Experiment gives bulk ZrO2 (P21/c) a band gap of 5.5 eV. We ran HSE06@PBE on a (001)-oriented surface of baddeleyite (zirconia) (5.2 Å thick layer) and found that its calculated band-gap energy is 5.9 eV.

When Ta3CP2 (#155) is calculated with r²SCAN, the TaP–TaC mixing energy (P-6m2 endmembers as reference) is 189.4 meV per atom.

We ran GGA-PBEsol on a (010)-oriented surface of ordered Mg0.25Zn0.75O (#38) (7.8 Å thick layer) and found that its EA is 5.9 eV.

When the (110) surface of zinc-blende SnC (F-43m) (7.1 Å film, hydrogen-capped) is calculated with r²SCAN, the ionization energy is 4.7 eV.

When a (110)-oriented surface of face-centered cubic tin (3.4 Å thick layer) is calculated with GGA-PBE, the average distance from each atom to its closest neighbor is 3.188 Å, the film thickness (nucleus to nucleus) is 1.191 Å and the minimum nearest-neighbour distance is 3.188 Å.

We ran GGA-PBE on neutral Bi on the Mn site (site 1 of 2) in MnBi2Se4 (#2) (28 atoms/cell) (remark: not the ground state; doubtful: the moment doesn't fit the electron count, so bands are partly filled on this k-mesh) and found that its net spin magnetization integrated over the cell is 14.62 Bohr magnetons and its highest spin moment of any atom is 4.580 Bohr magnetons.

When GeS (Pnma) is measured, the electron affinity is 4.11 eV (photoemission ionisation energy minus band gap). We ran PBE0@PBE on a sheet of orthorhombic GeS (Pnma) (2 layers) and found that its EA is 2.9 eV.

When SnGe5Si2 (R3m) is calculated with GFN1-xTB (tight binding), the density of states within about 0.4 eV of the Fermi energy is 0.100 states/eV per atom.

We ran GGA-PBE on a vanadium atom occupying a Mo lattice site in TiMoN2 (#194) (substitution level 1/8) and found that its density of states within about 0.4 eV of the Fermi energy is 0.577 states/eV per atom.

When Zr3O (#182) is calculated with SCAN (remark: doubtful: it includes the strain energy of another functional's geometry), the formation energy per atom is -1.6 eV atom⁻¹.

When Li4Mg3Bi (#229) is calculated with GGA-PBE, the atomic volume is 20 Å3/atom.

When a (100) film of Y3Ag2 (about 8 Å thick) is calculated with DFT-LDA, the E_vac − EF is 3.6 eV.

When Sn3GeHf2N8 (#6) is calculated with GLLB-SC, the electron band mass is 0.25 mₑ.

We ran r²SCAN on a (10-10)-oriented surface of ordered Sn0.5Ge0.5 (#164) (3.7-Å-thick slab passivated with hydrogen) and found that its EA is 4.0 eV.

When a 2D sheet of InNbP2Br2 (#6) (2 ML) is calculated with SevenNet-0+D3(BJ) (machine-learned potential), the cleavage energy is 0.3 J/m2.

As measured, MgTa2O6 (P42/mnm) has an optical gap of 4.28 eV (at an unstated temperature, from the absorption edge in transmission, on a single crystal). We ran PBE0@PBE on a (001)-oriented surface of trirutile magnesium tantalate (13.8 Å thick layer) and found that its calculated Eg^dir is 5.402 eV.

We ran GGA-PBE on the (110) surface of rock-salt TaC (Fm-3m) (9.4 Å film) and found that its density of states within about 0.2 eV of the Fermi energy is 0.366 states/eV per atom.

We ran PET-OMAD-S (machine-learned potential) on Hf3Ti2N5 (Immm) and found that its formation energy per atom is -1.9 eV atom⁻¹.

We ran PBE+D3(BJ) on an As atom occupying a Te lattice site (site 2 of 4) in InGaSeTe (#156) (x_As = 8.33%) (remark: doubtful: the moment doesn't fit the electron count, so bands are partly filled on this k-mesh) and found that its calculated E_LUMO − E_HOMO is 0.000 eV.

As measured, Tl (phase not stated) has a mean surface energy of 0.56 J/m² (553 K). When a (11-20)-oriented surface of α-thallium (6.9 Å thick layer) is calculated with WC (remark: doubtful: it includes the strain energy of another functional's geometry), the surface energy per unit area is 0.4 J/m2.

When BiSbTe3 (#8) is calculated with r²SCAN+D4, the calculated band-gap energy is 0.3 eV.

When a (100)-oriented surface of TiIrSi2 (#31) (5.9 Å thick layer) is calculated with PW91 (remark: doubtful: it includes the strain energy of another functional's geometry), the surface energy per unit area is 1.4 J/m2.

When a sheet of SnGeSeTe (Pmc21) (3 layers) is calculated with rVV10, the calculated Eg^dir is 0.769 eV.

We ran r²SCAN+D3(BJ) on ordered Hf0.75Ti0.25S2 (#10) and found that its calculated band-gap energy is 0.8 eV.

We ran GGA-PBE on a sheet of GeSb2STe3 (R3m) (1 layer) and found that its calculated Eg^dir is 0.531 eV.

We ran HSE06@PBE on a (100)-oriented surface of rutile germanium dioxide (8.9 Å thick layer) and found that its ionization energy is 9.9 eV.

In experiments on HfO2 (phase not stated), the electron affinity is 2.7 eV. We ran GGA-PBE on a (001)-oriented surface of monoclinic hafnium oxide (5.2 Å thick layer) and found that its EA is 2.8 eV.

When a (110)-oriented surface of Cu4Zn (#87) (12.3 Å thick layer) is calculated with rSCAN (remark: doubtful: it includes the strain energy of another functional's geometry), the surface energy per unit area is 1.8 J/m2.

When As substituting for S in Mo2SSe3 (P3m1) (1 in 4) is calculated with GFN1-xTB (tight binding) (remark: doubtful: it relaxed to a cell whose proportions differ from the given one's by over 8%), the calculated largest eigenvalue gap in the neighborhood of the Fermi level is 0.466 eV and the calculated E_LUMO − E_HOMO is 0.000 eV.

When a (11-20)-oriented surface of TiRh (#166) (5.9 Å thick layer) is calculated with GGA-PBEsol, the E_vac − EF is 3.9 eV.

When the (110) surface of rutile MgF2 (P42/mnm) (13.1 Å film) is calculated with GGA-PBEsol, the surface energy per unit area is 0.7 J/m2.

When Nb4AlTe8 (F-43m) is calculated with SevenNet-0 (machine-learned potential), the atomic volume is 28 Å3/atom.